First-principles data

Task: estimate the SevenNet-l3i5 (machine-learned potential) result for Cs4AlNbBr12 in R-3m.
Answer: ΔHf -1.5 eV/atom

Q: What does PBE+D3(BJ) give for WMoSe2Te2 in P3m1 (biaxial ε∥ = +1.5%, (0001) plane)?
A: The (0001) out-of-plane strain is -0.620 %.

Q: What does PW91 give for TiTa2Si6 in C222 ([100] axis strained uniaxially by -0.8%)?
A: The density of electronic states g(E) within roughly 0.2 eV on either side of the Fermi level is 0.237 states/eV per atom.

Task: estimate the PET-OMat-S+D3(BJ) (machine-learned potential) result for vacancy-ordered double perovskite Rb2SnBr6 (biaxial ε∥ = +1%, (110) plane).
Answer: strain energy 0.562 meV per atom and average in-plane stress (tensile positive) 0.257 GPa

Q: What does PET-OMAD-S+D3(BJ) (machine-learned potential) give for Cd3Se2Te in Cmc21 ([100] axis strained uniaxially by -2.4%)?
A: The lowest ω_opt(Γ) (< 0 if imaginary) is 25.06 1/cm.

Task: estimate the DFT (r2SCAN) result for CsPbBrCl2 perovskite in P4/mmm ([001] axis strained uniaxially by +0.75%).
Answer: hole eff. mass (directional harmonic avg.) 0.190 m_e

Task: estimate the rev-vdW-DF2 result for Zr2Mo2Se3Te5 in P3m1.
Answer: average volume per atom 26 A^3/atom

Q: What does DFT (PBE) give for GaAlPSb in R3m (biaxial ε∥ = +2%, (0001) plane)?
A: The (0001) out-of-plane strain is -0.867 %.

Task: estimate the DFT (PBEsol) result for AlGaPAs in Pmm2.
Answer: lowest ω_opt(Γ) (< 0 if imaginary) 93.02 1/cm

Task: estimate the DFT (PBE) result for MgZn5O6 in R3 (biaxial ε∥ = -1%, (0001) plane).
Answer: calculated energy band gap 1.3 eV

Q: What does DFT-LDA give for Ga3AlP3Sb in Pmm2?
A: The hole eff. mass (directional harmonic avg.) is 0.200 m_e, the VRH shear modulus G is 45.73 GPa and the VRH Young's modulus is 115.0 GPa.

Q: What does PET-OMat-S (machine-learned potential) give for ordered Sn0.25Si0.75C in Amm2?
A: The compression modulus is 178 GPa.

Task: estimate the DFT (PBE) result for rock-salt TiN.
Answer: density of electronic states g(E) within roughly 0.2 eV on either side of the Fermi level 0.426 states/eV per atom, mean carrier speed at the Fermi energy 7.005 10⁵ m/s, VRH shear modulus G 185.1 GPa, VRH Young's modulus 454.1 GPa, stiffness matrix element C12 127.3 GPa and stiffness matrix element C44 162.4 GPa
Experiment gives it a shear modulus of 192 GPa (cubic), a Young's modulus of 345 GPa, a C12 of 165 GPa (cubic) and a C44 of 163 GPa (cubic).

Task: estimate the hybrid DFT (HSE06) result for a 2D slab of WSSe (remark: doubtful).
Answer: CBM depth below vacuum 3.7 eV

Task: estimate the SevenNet-l3i5 (machine-learned potential) result for ordered Sn0.5Ge0.5 in Pmma.
Answer: ΔHf 0.0 eV/atom

Q: What does MACE-MPA-0 (machine-learned potential) give for Mn3AuZn2 in Cmmm ([001] axis strained by +1.6%, remaining dimensions unchanged)?
A: The strain energy is 1.599 meV per atom and the uniaxial normal stress (compression negative) is 2.138 GPa.

Q: What does GW (G0W0 from PBE) give for Ga2AlN3 in P3m1?
A: The calculated energy band gap is 3.4 eV.
In the lab, Ga2AlN3 (alloy, P63mc) shows a band gap of 4.09 eV (film, photoluminescence peak).

Task: estimate the hybrid DFT (HSE06) result for GaBP2 in P-4m2 (on the lattice of InBP2).
Answer: calculated energy band gap 0.9 eV

Task: estimate the DFT-LDA result for WC-type NbN (biaxial ε∥ = -2.4%, (10-10) plane).
Answer: density of electronic states g(E) within roughly 0.2 eV on either side of the Fermi level 0.127 states/eV per atom

Task: estimate the MEAM (force field) result for α-Co (relaxed from hcp).
Answer: average volume per atom 11 A^3/atom
Measurements on Co (P63/mmc) find a volume of 11.08 Å³/atom (diffraction).

Q: What does GW (G0W0 from PBE) give for PbB2SnO6 in R-3?
A: The calculated minimum direct band gap is 5.982 eV.

Task: estimate the HSE03 result for h-ScN in P63/mmc.
Answer: calculated energy band gap 1.3 eV
Experiment gives ScN (Fm-3m) a band gap of 0.9 eV.

Task: estimate the SevenNet-0 (machine-learned potential) result for Zr3O in R32 (-2% uniaxial strain along [11-20]).
Answer: strain energy 1.499 meV per atom and uniaxial normal stress (compression negative) -1.378 GPa

Q: What does DFT (PBE) give for CdSn3S3Te in Pmm2?
A: The average volume per atom is 26 A^3/atom.